crystal, symmetry, case, method, volume [Å³ per atom], expt.
tetragonal SrZrO3, I4/mcm, at 12 GPa, LDA, 12.6, SrZrO3 (Pnma) at ambient pressure: volume = 13.79 Å³/atom (diffraction)